{"compound": "monoclinic Rb2SiS3", "space_group": "C2/m", "method": "DFT-HSE06", "calculated band gap [eV]": 3.92}
{"compound": "perite (PbBiO2Cl)", "method": "DFT-HSE06", "calculated band gap [eV]": 3.08, "experiment": "optical gap 2.45 eV (at an unstated temperature, by diffuse reflectance, on a powder)"}
{"compound": "orthorhombic Ba5In4Te4S7", "space_group": "Imm2", "method": "DFT-HSE06", "calculated band gap [eV]": 2.05, "experiment": "band gap 2.13 eV (optical absorption edge)"}
{"compound": "spinel Tm2CdS4", "method": "r²SCAN+D4", "remark": "4f levels left out", "calculated band gap [eV]": 1.60, "experiment": "optical gap 2.4 eV (spinel, approximate, optical absorption)"}
{"compound": "B3 MgTe", "method": "G0W0 with spin-orbit coupling", "calculated band gap [eV]": 3.92, "experiment": "band gap 3.5 eV (quoted in the Experimental column of Table 1)"}
{"compound": "SmSF", "space_group": "P4/nmm", "method": "DFT-HSE06", "remark": "4f levels left out", "calculated band gap [eV]": 2.13, "experiment": "band gap 2.53 eV (optical absorption edge)"}
{"compound": "CoCuAl3", "space_group": "P3m1", "method": "DFT-r2SCAN", "calculated band gap [eV]": 0.00}
{"compound": "orthorhombic K2Te3", "space_group": "Cmc21", "method": "DFT-HSE06", "calculated band gap [eV]": 1.06}
{"compound": "triclinic Ca4RuN4", "space_group": "P-1", "method": "DFT-r2SCAN", "calculated band gap [eV]": 0.09}
{"compound": "orthorhombic LaTe2", "space_group": "Pma2", "method": "DFT-r2SCAN", "calculated band gap [eV]": 0.00}
{"compound": "rhombohedral Sb2TeSe2", "space_group": "R3m", "method": "DFT-HSE06", "calculated band gap [eV]": 0.65}
{"compound": "tetragonal BaTe3", "space_group": "P-421m", "method": "DD-RSH-CAM with spin-orbit coupling", "calculated band gap [eV]": 1.42}
{"compound": "wolframite-type MnWO4", "method": "DFT-HSE06", "calculated band gap [eV]": 3.09}
{"compound": "Rh2Ag", "space_group": "P-3m1", "method": "DFT-r2SCAN", "calculated band gap [eV]": 0.00}
{"compound": "monoclinic CuSbS3", "space_group": "Cc", "method": "DFT-HSE06", "calculated band gap [eV]": 0.80}
{"compound": "tetragonal NdAuGa3", "space_group": "I4mm", "method": "DFT-r2SCAN", "remark": "4f levels left out", "calculated band gap [eV]": 0.00}